Computed values

hybrid DFT (HSE06) gives the orthorhombic ScVSi2 (1 0 0) surface (Pmn2_1) (film 7.2 angstroms in thickness) a work function of 3.92 eV.

DFT-PBEsol predicts that the orthorhombic Fe2CoNiB2 (1 1 0) surface (Fmm2) (film 3.6 angstroms in thickness) has a work function of 4.24 eV.

In the lab, TaS2 (P63/mmc) shows a work function of 5.6 eV. DFT (LDA) gives a sheet of 2H-TaS2 (P63/mmc) (2 layers) a work function of 6.21 eV.

Experimentally, Ti (P63/mmc) has a work function of 4.33 eV (approximate). DFT (LDA) predicts that the cubic titanium (0 0 1) surface (Fm-3m) (film 8.2 angstroms in thickness) has a work function of 4.09 eV.

DFT-PBEsol gives the orthorhombic nickel germanide (1 0 0) surface (Pnma) (film 5.3 angstroms in thickness) a work function of 4.52 eV.

revPBE predicts that a sheet of CrMoAs2I2 (remark: doubtful: the cells may differ in a second way, such as a distortion that only some of them made, so their differences needn't come from the stated change) has a work function of 4.06 eV.

DFT-PBEsol gives a thin film exposing the (110) face of nickel monoaluminide (~10 Å thick, outermost Al replaced by Sn) a work function of 4.25 eV.

DFT-PBEsol gives the tetragonal Co2NiSi6 (1 0 0) surface (I4/mmm) (film 5.6 angstroms in thickness) a work function of 4.94 eV.

DFT-PBE gives the (110) surface of Ta2W2Mo (I4mm) (4.6 Å film) a work function of 4.55 eV.

DFT (r2SCAN) gives the (1 1 1) surface of auricupride (Cu3Au) (film 6.6 angstroms in thickness) a work function of 4.93 eV.

optB88-vdW predicts that the hexagonal YGa2 (11-20) surface (P6/mmm) (film 6.3 angstroms in thickness) has a work function of 4.10 eV.

In experiments on NiSi (Pnma), the work function is 4.7 eV. PBE+D2 predicts that the (100) surface of MnP-type NiSi (Pnma) (15.3 Å film) has a work function of 4.79 eV.